Calculated properties

CsCl-type CuZr, uniaxial [110] strain of -1%
functional: PBE+rVV10L
density of states within about 0.2 eV of the Fermi energy: 1.353 states/eV per atom
Fermi velocity averaged over the Fermi surface: 2.989 10⁵ m/s

tetragonal WReO₆ (P4/mmm, #123)
functional: PBEsol
density of states within about 0.2 eV of the Fermi energy: 0.163 states/eV per atom

hexagonal AgIn (P-6m2, #187), +4.5% biaxial (0001) strain at constant perpendicular cell length
functional: PBEsol
density of states within about 0.2 eV of the Fermi energy: 0.327 states/eV per atom
Fermi velocity averaged over the Fermi surface: 11.16 10⁵ m/s
energy difference ΔE with respect to the unstrained lattice: 32.43 meV atom⁻¹
average in-plane normal stress (+ tensile, − compressive): 4.948 GPa

cubic Ba₂CoMoO₆ (Fm-3m, #225), under an applied pressure of 10 GPa
functional: SCAN
density of states within about 0.2 eV of the Fermi energy: 0.408 states/eV per atom
spin polarisation near the Fermi level: -99.93 %
maximum site-projected spin moment: 2.665 μB
measured: Ba2CoMoO6 (Fm-3m) at ambient pressure: ordered moment 2 μB (for Co, 4 K, neutron diffraction)

Ta2W2CN3 (Imm2), +1.2% uniaxial strain along [100]
functional: r2SCAN
density of states within about 0.2 eV of the Fermi energy: 0.240 states/eV per atom
energy difference ΔE with respect to the unstrained lattice: 2.881 meV atom⁻¹
uniaxial tensile stress (negative in compression): 7.284 GPa

orthorhombic AlCu (Pmmn, #59), biaxially strained by +1.2% in the (010) plane
functional: PBEsol
density of states within about 0.2 eV of the Fermi energy: 0.270 states/eV per atom
Fermi velocity averaged over the Fermi surface: 8.284 10⁵ m/s

gupeiite (Fe₃Si)
functional: PBEsol
density of states within about 0.2 eV of the Fermi energy: 0.828 states/eV per atom
Fermi velocity averaged over the Fermi surface: 2.273 10⁵ m/s
spin polarisation near the Fermi level: 3.57 %
maximum site-projected spin moment: 2.464 μB
measured: ordered moment 2.23 μB (DO3, for Fe, D site, 8 nearest Fe neighbours, neutron diffraction)

monoclinic ZrMoSe₂Te₂ (Cm, #8), ε = +2% along [001], all other strain components zero
functional: PBE+D3(BJ)
density of states within about 0.2 eV of the Fermi energy: 0.558 states/eV per atom
energy difference ΔE with respect to the unstrained lattice: 2.834 meV atom⁻¹
uniaxial tensile stress (negative in compression): 1.957 GPa

Mn2Au3Ni3 (P-4m2)
functional: PBEsol
remark: doubtful
density of states within about 0.2 eV of the Fermi energy: 0.365 states/eV per atom
spin polarisation near the Fermi level: 4.28 %

hexagonal Zr₂TlC (P6₃/mmc, #194), +3% biaxial (11-20) strain at constant perpendicular cell length
functional: PBEsol
density of states within about 0.2 eV of the Fermi energy: 0.294 states/eV per atom
average in-plane normal stress (+ tensile, − compressive): 8.016 GPa

1T-TiSe₂ (P-3m1, #164), under an applied pressure of 1.5 GPa
functional: MS2
density of states within about 0.2 eV of the Fermi energy: 0.241 states/eV per atom
Fermi velocity averaged over the Fermi surface: 3.496 10⁵ m/s

hexagonal Sr₂Y₂CP₂ (P-6m2, #187), uniaxial [1-100] strain of +3%
functional: PBEsol
density of states within about 0.2 eV of the Fermi energy: 0.183 states/eV per atom
energy difference ΔE with respect to the unstrained lattice: 4.025 meV atom⁻¹
uniaxial tensile stress (negative in compression): 1.764 GPa

cubic Li₂NiIn (F-43m, #216), biaxially strained by -1.2% in the (111) plane
functional: PBEsol
density of states within about 0.2 eV of the Fermi energy: 0.453 states/eV per atom
Fermi velocity averaged over the Fermi surface: 6.923 10⁵ m/s
energy difference ΔE with respect to the unstrained lattice: 2.108 meV atom⁻¹
average in-plane normal stress (+ tensile, − compressive): -1.798 GPa

tetragonal TaVSe₅ (I4mm, #107)
functional: PBEsol
density of states within about 0.2 eV of the Fermi energy: 0.664 states/eV per atom

IrPtSi4 (P4/mmm)
functional: PBEsol
density of states within about 0.2 eV of the Fermi energy: 0.205 states/eV per atom

monoclinic ordered HfW₀.₅Mo₀.₅N₂ (C2/m, #12)
functional: PBEsol
density of states within about 0.2 eV of the Fermi energy: 0.242 states/eV per atom